Simulation summary

PBE+D3(BJ) predicts that a 2D form of WMoTe4 (Pmn21) (2-layer) has an energy of cleavage of 0.59 J/m^2.

MACE-MPA-0+D3(BJ) (machine-learned potential) gives the (010) surface plane of Li2HfO3 (C2/c) (t_film = 13.4 Å) a γ_surf of 2.86 J/m^2.

WC gives TiSi (Cmmm) (remark: doubtful: it includes the strain energy of another functional's geometry) a heat of formation of -0.59 eV/atom. Measurements on TiSi (orthorhombic, Pnma) find a formation enthalpy of -0.85 eV/atom.

DFT (r2SCAN) gives a sheet of MgMnZn2Cl8 an electron affinity χ of 3.65 eV.

DFT (PBE) gives the (11-20) surface plane of AlBN2 (R3m) (t_film = 7.2 Å) an ionisation energy of 4.83 eV.

HSEsol predicts that HgZnSSe (P3m1) has a calculated energy gap of 0.71 eV.

PBE+D3(BJ) predicts that the (0001) surface plane of α-quartz SiO2 (P3221) (t_film = 5.5 Å) has an ionisation energy of 8.32 eV. When SiO2 (amorphous) is measured, the ionisation energy is 9.4 eV.

BLYP predicts that the (010) surface plane of In2GaAlN4 (Cm) (t_film = 6.7 Å) has an ionisation energy of 5.19 eV.

LDA (VWN) predicts that the (001) surface of rock-salt ZnO (Fm-3m) (10.7 Å film) (remark: doubtful: it includes the strain energy of another functional's geometry) has a γ_surf of 1.00 J/m^2.

DFT (r2SCAN) predicts that HfPbGeSiO8 (P-1) has a heat of formation of -2.27 eV/atom.

DFT (PBEsol) predicts that RbKAl2H8 (Cmmm) has an atomic volume of 11.8 A^3/atom.

DFT (r2SCAN) gives the (10-10) surface plane of wurtzite HgS (P63mc) (t_film = 7.2 Å) a mean nearest-neighbour distance of 2.485 angstrom, a slab thickness d between the centres of the outermost atoms of 5.433 angstrom and a shortest interatomic distance d_min of 2.447 angstrom.

LAK predicts that the (001) surface plane of Cu2GaAlO4 (Pnnm) (t_film = 4.4 Å) has an electron affinity χ of 3.60 eV.

DFT (PBE) gives the (11-20) surface plane of YAuGe (P63mc) (t_film = 9.0 Å) (remark: doubtful) a mean density of states in a window of roughly ±0.2 eV centred on EF of 0.279 states/eV per atom.

PBE+D3(BJ) predicts that Cs6Cl5Br (Cmmm) has a calculated widest DOS gap near the Fermi level EF of 4.975 eV and a calculated ε(lowest unoccupied) − ε(highest occupied) of 4.975 eV.

DFT (PBE) predicts that the (10-10) surface plane of wurtzite GaN (P63mc) (t_film = 11.0 Å) has an electron affinity χ of 4.05 eV. Measurements on the (10-10) surface of GaN (P63mc) find an electron affinity of 4.06 eV ((10-10) face, scanning tunnelling spectroscopy in vacuum).